Within r²SCAN, trigonal ZnCd5SeSTe4 (P3m1) ((1+1) SL) is found to have a volume of 31 Å³/atom.
Within MACE-MPA-0 (machine-learned potential), tetragonal Nb2Co2In (P4/mbm) is found to have a volume of 15 Å³/atom.
orthorhombic CuAgAs2S2 (Pmc2_1) ((1+1) SL) was studied in SG4, where its formation energy equals -0.1 eV/atom.
Within r2SCAN-L, CrB-type VB (remark: doubtful: it includes the strain energy of another functional's geometry) is found to have a formation energy of -0.8 eV/atom. Measurements on it find a formation enthalpy of -138.49 kJ/mol (298 K).
Within PET-MAD-S 1.6 (machine-learned potential), hexagonal AgCu3Au3In (P-6m2) ((1+1) SL) is found to have a formation energy of 0.0 eV/atom.
monoclinic BaSrSb4 (Pm) ((1+1) SL) was studied in MS-PBEl, where its density of states within about 0.4 eV of the Fermi level equals 0.193 states/eV per atom.
Within r²SCAN, orthorhombic Hf2V2FeRuNi2 (Pmm2) ((1+1) SL) is found to have a density of 10.84 g/cm³, a mean distance to the nearest neighbour of 2.550 Å, a lattice constant a of 2.956 Å, a lattice constant b of 5.893 Å, a lattice constant c of 6.449 Å and a mean distance from Ru to its 13 nearest neighbours of 2.756 Å.
hexagonal YRh (P6_3/mmc) was studied in GGA-PBEsol, where its volume equals 21 Å³/atom. Experiment gives YRh (Pm-3m) a volume of 19.77 Å³/atom (diffraction).
Within HISS, orthorhombic ZrNbMo2Ge2 (Pmn2_1) is found to have a volume of 16 Å³/atom.
Within LDA, tetragonal CdAs2 (I4_122) is found to have a volume of 24 Å³/atom.
rhombohedral ScSbIn2O6 (R3) ((1+1) SL) was studied in r²SCAN, where its volume equals 13 Å³/atom.
monoclinic CaSb2O4 (C2/m) was studied in r²SCAN, where its median energy of the optical transitions equals 6.703 eV.
rhombohedral BaSrFeRuO6 (R-3m) ((2+2) SL) was studied in PBEsol+U, where its density of states within about 0.4 eV of the Fermi level equals 0.391 states/eV per atom, its spin polarisation near the Fermi level equals 33.11 % and its largest spin moment on one atom equals 4.001 μB.
Within GGA-PBEsol, LaKF4 (P4/mmm) is found to have a lattice constant a of 4.049 Å, a lattice constant c of 6.153 Å, a density of 4.181 g/cm³, a mean distance to the nearest neighbour of 2.463 Å and a mean distance from La to its 8 nearest neighbours of 2.420 Å.
tetragonal Zr8Cu2AsP (P4/m) ((2+2) SL) was studied in LDA, where its calculated band gap equals 0.0 eV.
Within GGA-PBEsol, orthorhombic Co3Ni3Pt2 (Pmmn) ((2+2) SL) is found to have a mean distance from Ni to its 12 nearest neighbours of 2.551 Å.
HfO2 (Pmn21) was studied in r²SCAN (remark: doubtful), where its mean electron effective mass equals 1.12 m_e.
tetragonal MnRhZn2 (P4/mmm) was studied in GGA-PBEsol, where its Poisson's ratio (Hill average) equals 0.335, its longitudinal speed of sound in a polycrystal equals 5.025 km/s, its transverse speed of sound in a polycrystal equals 2.505 km/s and its elastic Debye temperature equals 353.2 K.
orthorhombic Nb5Cu (Cmmm) was studied in r²SCAN, where its volume equals 17 Å³/atom.
orthorhombic ZrO2 (Pnma) was studied in HSE, where its density equals 4.732 g/cm³, its mean distance to the nearest neighbour equals 2.082 Å, its lattice constant a equals 10.15 Å, its lattice constant b equals 3.269 Å, its lattice constant c equals 5.215 Å and its mean distance from Zr to its 6 nearest neighbours equals 2.102 Å. Experiment gives ZrO2 (α, monoclinic, P21/c) a density of 5.68 g/cm³ (293 K).
Within r²SCAN, YLuNi4Sb2 (P-3m1) (2 + 2 superlattice) is found to have a calculated band gap of 0.0 eV.
orthorhombic Ru2Si (Pnma) was studied in r²SCAN, where its lattice constant a equals 5.263 Å, its lattice constant b equals 4.007 Å, its lattice constant c equals 7.389 Å, its density equals 9.812 g/cm³, its mean distance to the nearest neighbour equals 2.444 Å and its mean distance from Si to its 10 nearest neighbours equals 2.580 Å. In experiments on it, the density is 9.749 g/cm³ (X-ray).
Mo6MgCd (Pm-3) (1 + 1 superlattice) was studied in OFR2 (remark: doubtful: it includes the strain energy of another functional's geometry), where its formation energy equals 0.3 eV/atom.
Within GGA-PBEsol, cubic antiperovskite Sr3SiO is found to have a bulk modulus of 52 GPa.